- L12 LaPd3 (Pm-3m): DFT (LDA) (remark: doubtful) density of states within about 0.2 eV of the Fermi level 0.257 states/eV per atom
- RuCoPdSi<sub>6</sub> (I4mm): DFT-PBEsol density of states within about 0.2 eV of the Fermi level 0.412 states/eV per atom
- ordered Sn<sub>0.125</sub>Ge<sub>0.875</sub> (Amm2), -1% uniaxial strain parallel to [100]: optB88-vdW density of states within about 0.2 eV of the Fermi level 0.059 states/eV per atom, energy relative to the unstrained cell 0.641 meV/atom, uniaxial stress, positive in tension -0.806 GPa
- NiAs-type TiS: DFT-PBEsol density of states within about 0.2 eV of the Fermi level 0.556 states/eV per atom
- Mn3Ga (Pm-3n), -0.5% uniaxial strain along [111]: DFT-PBEsol density of states within about 0.2 eV of the Fermi level 1.424 states/eV per atom, spin polarisation near the Fermi level 31.47 %, largest spin moment on one atom 0.290 μB, energy relative to the unstrained cell 0.191 meV/atom, uniaxial stress, positive in tension -0.946 GPa; vs experiment: unstrained Mn3Ga (I4/mmm): ordered moment = 2 μB (powder, for Mn, neutron diffraction)
- AgMgAuSn (F-43m), at 3 GPa: DFT-r2SCAN density of states within about 0.2 eV of the Fermi level 0.270 states/eV per atom, mean Fermi velocity 9.160 10⁵ m/s
- Ba<sub>2</sub>HfTe<sub>4</sub> (I4/mmm), +1.6% (001) biaxial strain: DFT-PBEsol (remark: doubtful) density of states within about 0.2 eV of the Fermi level 0.110 states/eV per atom
- In<sub>3</sub>NSb<sub>2</sub> (P3m1), at the lattice parameters of In<sub>3</sub>NAs<sub>2</sub>: DFT-PBE density of states within about 0.2 eV of the Fermi level 0.210 states/eV per atom